- cubic CaTiO3 (space group Pm-3m, no. 221), relaxed from Cmmm: SevenNet-l3i5 (machine-learned potential) E_form -3.1 eV atom⁻¹ [observed: CaTiO3 (Pnma): formation enthalpy -1660.6 kJ/mol (298 K)]
- InB3N2P2 (space group P3m1): rev-vdW-DF2 E_form 0.5 eV atom⁻¹
- hexagonal MoReTe4 (space group P-6m2, no. 187): LDA (remark: doubtful: it includes the strain energy of another functional's geometry) E_form 0.0 eV atom⁻¹
- B2 AlRh (space group Pm-3m, no. 221): PBE E_form -1.1 eV atom⁻¹ [observed: formation enthalpy -212.7 kJ/mol (powder, direct synthesis calorimetry)]